Calculated properties

At the vdW-DF-cx level, AgCu<sub>2</sub>Sn<sub>4</sub> [C2/m, monoclinic] shows a calculated band gap of 0.00 eV. According to HSE06 hybrid DFT, cristobalite-type GeO<sub>2</sub> [P4<sub>1</sub>2<sub>1</sub>2, tetragonal] has a calculated band gap of 5.55 eV. In experiments on GeO2 (rutile, P42/mnm), the optical gap is 5.35 eV (direct-allowed transition). According to rev-vdW-DF2, BiS<sub>2</sub> [C2/m, monoclinic] (+1.6% [001] uniaxial strain, lateral dimensions fixed) has a calculated band gap of 1.02 eV. In experiments on BiS2 (monoclinic high-pressure phase, C2/m), the band gap is 1.1 eV (powder, UV-Vis-NIR spectroscopy). According to MS-B86bl, PtCu<sub>6</sub>Al<sub>7</sub> [P2/m, monoclinic] has a calculated band gap of 0.00 eV. At the r2SCAN meta-GGA level, IrAl8 [I4/mmm] (-1.5% biaxial strain in the (110) plane) shows a calculated band gap of 0.00 eV. At the PBEsol+DMFT level, V<sub>6</sub>ON<sub>5</sub> [I4/mmm, tetragonal] shows a calculated band gap of 0.00 eV. At the MS2 level, Pb<sub>2</sub>MgZnS<sub>4</sub> [Pmm2, orthorhombic] (at the lattice parameters of Pb<sub>2</sub>MgSnS<sub>4</sub>) shows a calculated band gap of 0.99 eV. According to HSE03, Ti4W5 [P-3m1] (+2% biaxial strain in the (10-10) plane) has a calculated band gap of 0.00 eV. According to GGA-PBEsol, N-Nb2O5 [C2/m] (-2.4% biaxial strain in the (001) plane) (remark: doubtful: the cell isn't fully relaxed) has a calculated band gap of 1.82 eV. In the lab, Nb2O5 (phase not stated) shows a band gap of 3.4 eV (n-type). According to HSE06+D3(BJ), WV2SnS8 [P2/m] (remark: doubtful: the cell isn't fully relaxed) has a calculated band gap of 0.00 eV. According to HSE06+D3(BJ), SeOI<sub>2</sub> [Pmmn, orthorhombic] has a calculated band gap of 1.80 eV. At the MVS level, Ti4CrNi3 [P4/mmm] shows a calculated band gap of 0.00 eV. According to HSE06+D3(BJ), ZrSe<sub>3</sub> [Cmcm, orthorhombic] (at a pressure of 1 GPa) has a calculated band gap of 0.89 eV. Experiment gives ZrSe3 (ZrSe3 type, P21/m) at ambient pressure an optical gap of 1.25 eV. At the PBEsol+SOC level, NdPd2Sn2 [#139] (same cell size and shape as NdPd2Ge2) shows a calculated band gap of 0.00 eV. According to r2SCAN meta-GGA, WPd3Rh5 [Imm2] has a calculated band gap of 0.00 eV. According to r2SCAN meta-GGA, ordered Sn<sub>0.6</sub>Ge<sub>0.1</sub>Si<sub>0.3</sub> [R3m, rhombohedral] (+1.5% isotropic strain within the (0001) plane) has a calculated band gap of 0.00 eV.